Simulation summary

Ga3B2P5 in Imm2; HISS; calculated energy gap 1.5 eV
LaGaAl3 in I4mm; DFT-PBEsol; resistivity–mean free path product in the basal plane 14.56 10⁻¹⁶ Ω m²; out-of-plane (c-axis) ρλ product 10.18 10⁻¹⁶ Ω m²; Poisson's ratio ν_H in the Hill approximation 0.310; polycrystalline longitudinal sound velocity 5.058 km/s; polycrystalline shear wave velocity 2.655 km/s; Debye temperature from elastic constants 324.3 K
InGa2Al2P5 in I-4m2, on the lattice of InGa2Al2As5; DFT-PBEsol; calculated minimum direct band gap 0.958 eV
AuAt in F-43m; PET-MAD-S 1.6 (machine-learned potential); G_VRH 5.36 GPa; VRH Young's modulus 15.33 GPa; c11 40.26 GPa; c12 35.25 GPa; c44 8.86 GPa; Poisson's ratio ν_H in the Hill approximation 0.431
ordered GeS0.5SeTe0.5 in P3m1, #156, in the unit cell of Zr2SSe2Te; DFT (LDA); density of states within about 0.2 eV of the Fermi energy 0.419 states/eV per atom
NiAl in Pmmn; PET-MAD-S 1.6 (machine-learned potential); average volume per atom 12 Å3/atom; vs lab value: NiAl (Pm-3m): volume = 11.96 Å³/atom (diffraction)
FrRb3Br4 in Cmmm, #65; TM; calculated minimum direct band gap 4.040 eV
ScTaTiFe3 in I4/mmm, #139; DFT-HSE06; enthalpy of formation 0.1 eV atom⁻¹
Sn4TiS4Se6 in P3m1, #156, +2.25% (0001) biaxial strain, out-of-plane dimension fixed; DFT (LDA) (remark: doubtful: the gap is so narrow that the bands may be crossed or inverted); calculated energy gap 0.1 eV
rock-salt scandium monosulfide in Fm-3m, #225; DFT-PBEsol; average volume per atom 17 Å3/atom; vs lab value: volume = 17.23 Å³/atom (diffraction)
InAl3N4 in P3m1, +2% uniaxial strain along [0001]; PET-MAD-S 1.6 (machine-learned potential); strain-induced change in total energy 4.601 meV per atom; uniaxial stress σ (positive in tension) 6.372 GPa
ordered CaTe0.6S0.2Se0.2 in Cm, #8, in the unit cell of Sr5Te3SSe; DFT-PBEsol (remark: without LO-TO splitting); maximum zone-center phonon frequency (no LO-TO splitting) 196 cm⁻¹
SrAg2GaGe in I4mm, #107; DFT-PBEsol (remark: without LO-TO splitting); maximum zone-center phonon frequency (no LO-TO splitting) 209 cm⁻¹
Tl3In2Cl2Br3 in Cm, #8; RS-DDH; calculated minimum direct band gap 3.151 eV
MoRuNi2 in Pmm2, #25; revTPSS; density of states within about 0.2 eV of the Fermi energy 0.978 states/eV per atom; average Fermi velocity 2.635 10⁵ m/s
TaTi2CN2 in Cm, #8; DFT (LDA); net magnetization 0.0 μB/atom
AlB2N3 in P63mc, #186, -1.5% biaxial strain parallel to (0001); DFT-PBEsol; strain-induced change in total energy 7.693 meV per atom; average in-plane stress (tensile positive) -11.10 GPa
TaNb2Co6Cu3 in Immm; PET-OMat-S (machine-learned potential); polycrystalline shear wave velocity 2.338 km/s; Debye temperature from elastic constants 338.0 K
ordered Ga0.5Al0.5N in R-3m, #166, at 4.5 GPa; mBEEF; average volume per atom 9 Å3/atom
WPd3 in I4/mmm, at 5 GPa; DFT-HSE06; density of states within about 0.2 eV of the Fermi energy 0.481 states/eV per atom; average Fermi velocity 5.394 10⁵ m/s
ScAgZnAl in F-43m, +3% biaxial strain in the (001) plane, other dimensions held; DFT (LDA) (remark: doubtful: the average over energy may be far from the value at the Fermi level itself, and can even change the other way); density of states within about 0.2 eV of the Fermi energy 0.316 states/eV per atom
InAu2Sb in R-3m, #166; DFT-HSE06 (remark: without LO-TO splitting); maximum zone-center phonon frequency (no LO-TO splitting) 116 cm⁻¹
Ni2CuIn in P4/mmm, #123; LDA+SOC; density of states within about 0.2 eV of the Fermi energy 0.336 states/eV per atom
BaBi2O6 in P-31m, #162; DFT-r2SCAN; CBM effective mass 0.46 mₑ
Al6PAs4Sb in P3m1, #156; PET-OMat-S (machine-learned potential); bulk modulus 65 GPa
HfTeSe in C2/m; r²SCAN+D3(BJ); HfSe2–HfTe2 mixing energy (P-3m1 endmembers as reference) 4.186 meV per atom
MgLaSn in P63/mmc, #194; SevenNet-0 (machine-learned potential); minimum optical phonon frequency ω_min at the Γ point (imaginary modes negative) -68.40 cm⁻¹
SrGeSSe in P4/mmm, #123; MS0; directionally averaged hole effective mass (harmonic mean) 0.124 mₑ
ordered AlP0.25As0.5Sb0.25 in P-42m, #111; DFT-HSE06 (remark: doubtful: it includes the strain energy of another functional's geometry); enthalpy of formation -0.5 eV atom⁻¹
ordered CaHg0.5Zn0.5Se2 in R3m, #160; DFT-HSE06; calculated minimum direct band gap 1.415 eV; directionally averaged hole effective mass (harmonic mean) 0.343 mₑ
LiHfPdAl in F-43m, #216; DFT-r2SCAN; average volume per atom 16 Å3/atom
Mg3HgTe4 in Pm, on the lattice of Cd3HgTe4; DFT (LDA); calculated minimum direct band gap 0.888 eV